* PbSn2Se3 in P-3m1, no. 164: DFT (LDA) volume 26 A^3/atom
* Al3BSb4 in Amm2: DFT (LDA) volume 26 A^3/atom
* In3AlN2P2 in Amm2: rev-vdW-DF2 volume 19 A^3/atom
* TaNbRu4Cu2 in I4/mmm: DFT-PBEsol volume 14 A^3/atom
* AuS2 in Pa-3, no. 205: DFT-PBEsol volume 19 A^3/atom
* K3RbGe2As4 in Cm, +1% uniaxial strain along [100]: MACE-MPA-0+D3(BJ) (machine-learned potential) volume 31 A^3/atom
* HPbSeCl in C2/m, no. 12, +3% biaxial strain in the (001) plane: DFT (LDA) volume 23 A^3/atom
* stannite Ag2ZnSiSe4 in I-42m: DFT (LDA) volume 23 A^3/atom
* SbGa3P4 in P3m1, no. 156: DFT-r2SCAN volume 23 A^3/atom
* YTa2Rh3 in P4/mmm: HSEsol volume 17 A^3/atom
* Sr5N2S2 in C2/m, no. 12: DFT-PBEsol volume 24 A^3/atom
* TaCuNi in P6_3/mmc, no. 194: SCAN+rVV10 volume 13 A^3/atom
* TiCu2Al in P6_3/mmc, no. 194: DFT-PBEsol volume 14 A^3/atom; vs observed: TiCu2Al (Fm-3m): volume = 13.66 Å³/atom (diffraction)
* ordered AlAs0.75Sb0.25 in Amm2, no. 38: PET-MAD-S 1.6 (machine-learned potential) volume 25 A^3/atom
* Cu2CdSnS2Te2 in Fmm2, no. 42, at 2 GPa: DFT (LDA) volume 24 A^3/atom
* ZnCdAl2Ga2O8 in C2/m, no. 12: HISS volume 10 A^3/atom